DFT results

revPBE run on La3Si2 [P4/mbm, tetragonal] finished: formation energy = -0.63 eV/atom
r2SCAN0 run on As2Mn2Sr [P-3m1, trigonal] finished: formation energy = -1.09 eV/atom
vdW-DF3-opt2 run on HgCdSBr [Cmmm] finished: lattice constant a = 9.505 Å, lattice constant b = 16.608 Å, lattice constant c = 5.490 Å
r2SCAN+D3 run on RbAuCl4 [C2/c] finished: formation energy = -1.18 eV/atom; vs observed: formation enthalpy -614 kJ/mol (isoperibol solution calorimetry)
PBE+D3 run on AlNbNi2 [Fm-3m, cubic] finished: lattice constant a = 5.926 Å; vs observed: a = 5.969 Å (experimental value quoted from Waki et al.)
r2SCANh run on Se5Th2 [Pbcn, orthorhombic] finished: lattice constant a = 8.023 Å, lattice constant b = 10.686 Å, lattice constant c = 8.045 Å; vs observed: a = 7.922, b = 10.716, c = 7.938 Å (diffraction, on the paper's own axes)
r2SCAN0 run on Ba3Dy2P4S16 [Pbcn, orthorhombic], on the r2SCAN structure (remark: 4f levels left out) finished: theoretical band gap = 4.33 eV
revTPSS run on CuSe3Br [Pmna] finished: bulk modulus = 16 GPa
r2SCAN+D3 run on TlTiO(PO4) [Pna21] (remark: D3 may have made this false) finished: formation energy = -2.58 eV/atom
HSE run on orthorhombic palladium diselenide (remark: the highest polar mode's) finished: TO phonon at Γ = 266 cm⁻¹
GGA-PBE run on geversite (platinum diantimonide) finished: longitudinal speed of sound = 4.16 km/s, transverse speed of sound = 2.33 km/s, Debye temperature = 267 K; vs observed: Debye temperature 325 K (single crystal, 300 K, calorimetric, approximate, heat capacity)
vdW-DF-cx run on B9BaLiO15 [R-3c, rhombohedral] finished: theoretical least direct gap = 5.79 eV